Sn2TiZrBa4O12 (space group I4/mmm, #139), (100)-plane biaxial strain: +2% / r2SCANh / computed band gap: 3.3 eV
AgAuS (space group Cmcm), +1.5% biaxial strain in the (001) plane / PBEsol / average volume per atom: 20 Å^3/atom
ZrSi5C6 (space group R3, #146) / GFN1-xTB (tight binding) (remark: doubtful) / harmonic mean of the directional hole effective masses: 3.606 m₀
Mg3HgS3Se (space group P3m1, #156) / PBEsol+SOC (remark: doubtful: it includes the strain energy of another functional's geometry) / ΔE_f: -1.1 eV per atom
Cd2SSe (space group P-4m2, #115) / PBE0@PBE / computed smallest direct gap: 2.377 eV
SbGaSe2Te (space group C2/m), +3% biaxial strain in the (100) plane, other dimensions held / LDA (remark: doubtful) / density of states within about 0.2 eV of the Fermi energy: 0.290 states/eV per atom
TaWSSe3 (space group P3m1) / PBE+D3(BJ) / D_calc: 8.795 g/cc / average nearest-neighbour interatomic distance: 2.524 Å / a-axis lattice constant: 3.319 Å / cell parameter along the c axis: 12.54 Å / average of the 6 shortest interatomic distances from the Ta site: 2.574 Å
Ni2PClBr2, sheet, -1.5% uniaxial strain in its plane, at right angles to a shortest lattice vector / PBEsol / density of states within about 0.2 eV of the Fermi energy: 0.424 states/eV per atom / spin polarization P close to the Fermi level: -12.55 % / maximum local spin moment: 0.740 μB / uniaxial stress (tension positive): -1.027 N/m
Ti2HfCN2 (space group P3m1, #156) / PET-OMat-S (machine-learned potential) / ΔE_f: -1.5 eV per atom
Pt2Ir2GeSi (space group P3m1, #156) / PBE / average volume per atom: 16 Å^3/atom
La3Sc2N5 (space group C2/m), +1% biaxial strain in the (001) plane / PBEsol / a-axis lattice constant: 11.90 Å / b-axis length: 3.502 Å / cell parameter along the c axis: 8.571 Å / D_calc: 6.179 g/cc / average nearest-neighbour interatomic distance: 2.338 Å / shortest Sc–X distance (X in the first shell): 2.191 Å
Ta3Ge4Si2 (space group C222, #21) / PBEsol / average volume per atom: 15 Å^3/atom
scandium indium nitride ScInN2 (space group R-3m, #166) / PET-OMat-S (machine-learned potential) / energy relative to the ordered P3m1 structure: 9.405 meV/atom
yttrium scandium indium nitride Y2ScInN4 (space group C2/m, #12), (100) biaxial strain, ε_∥ = +2%, ε_⊥ = 0 / PBE / average nearest-neighbour interatomic distance: 2.376 Å / shortest N–X distance (X in the first shell): 2.355 Å / first-shell N bond distance (max.): 2.474 Å
SnSSe, 2D sheet, in-plane ε_xx = ε_yy = +2.4% / rev-vdW-DF2 (remark: doubtful) / conduction band minimum below the vacuum level: 5.4 eV
sodium selenide Na2Se3 (space group Cmc2_1, #36) / PBEsol / a-axis lattice constant: 7.296 Å / b-axis length: 9.475 Å / cell parameter along the c axis: 6.848 Å / D_calc: 3.969 g/cc / average nearest-neighbour interatomic distance: 2.681 Å
W2Mo intermetallic (space group Fmmm, #69), uniaxially strained by -0.75% along [010] / PBEsol / computed band gap: 0.0 eV
Nb4CN3 (space group P3m1, #156) / WC / density of states within about 0.2 eV of the Fermi energy: 0.401 states/eV per atom
yttrium scandium indium nitride Y3Sc2InN6 (space group P3m1, #156) / PET-OMAD-S (machine-learned potential) / min. optical phonon freq. at Γ (imag. as negative): 74.19 cm⁻¹
Zn4Hg4S3Te5 (space group P3m1, #156), uniaxially strained by +2.4% along [1-100] / PET-MAD-S 1.6+D3(BJ) (machine-learned potential) / average volume per atom: 28 Å^3/atom
GdCu5 intermetallic (space group P6/mmm, #191), (0001) biaxial strain, ε_∥ = +2%, ε_⊥ = 0 / PBEsol / average nearest-neighbour interatomic distance: 2.565 Å / shortest Gd–X distance (X in the first shell): 2.937 Å / first-shell Gd bond distance (max.): 3.243 Å
molybdenum sulfide MoS2, 2D sheet, uniaxial Δa/a_0 = +3%, with a the shortest lattice vector / PET-OMat-S (machine-learned potential) / E_strain: 8.620 meV/atom / uniaxial stress (tension positive): 3.041 N/m
tantalum niobium carbide TaNbC2 (space group P4/mmm, #123) / PW91 / density of states within about 0.2 eV of the Fermi energy: 0.340 states/eV per atom / average Fermi velocity: 8.416 10⁵ m/s
osmium ruthenium arsenide OsRuAs4 (space group P2/m, #10), uniaxially strained by -0.75% along [001] / HSE06 (remark: doubtful: the step to a band edge, which was taken from another method's bands, may not hold here) / computed band gap: 1.2 eV
lanthanum yttrium oxide LaYO3 (space group C2/m, #12), (001)-plane biaxial strain: -3% / r2SCAN / a-axis lattice constant: 13.17 Å / b-axis length: 3.721 Å / cell parameter along the c axis: 6.670 Å / D_calc: 6.370 g/cc / average nearest-neighbour interatomic distance: 2.284 Å / shortest O–X distance (X in the first shell): 2.157 Å
tantalum titanium vanadium silicide TaTi2VSi4 (space group Pmm2, #25) / PET-OMAD-S (machine-learned potential) (remark: doubtful: it relaxed to a cell whose proportions differ from the given one's by over 8%) / min. optical phonon freq. at Γ (imag. as negative): 116.8 cm⁻¹
SnGeSe2 (space group R-3m, #166), (0001)-plane biaxial strain: -1.2% / PBE / out-of-plane strain ε_⊥ for the (0001) orientation: 1.086 %
Hg5S3Se2 (space group I-4m2, #119) / LDA (remark: doubtful: it includes the strain energy of another functional's geometry) / ΔE_f: -0.2 eV per atom
indium aluminum oxide InAlO3 (space group R-3c, #167) / PBEsol / average electron effective mass: 0.28 m₀
RbVMnO6 (space group Imma) / RPBE / average volume per atom: 14 Å^3/atom
aluminum chloride AlCl3 (space group C2/m, #12), (001)-plane biaxial strain: +1.2% / PBE+D3 / average volume per atom: 23 Å^3/atom; vs experimental value: unstrained AlCl3 (C2/m): volume 22.09 Å³/atom (diffraction)
SnCd3Se2Te2 (space group Pmmm, #47) / r2SCAN / D_calc: 6.790 g/cc / average nearest-neighbour interatomic distance: 2.962 Å / a-axis lattice constant: 4.218 Å / b-axis length: 5.993 Å / cell parameter along the c axis: 8.408 Å / average of the 6 shortest interatomic distances from the Cd site: 2.976 Å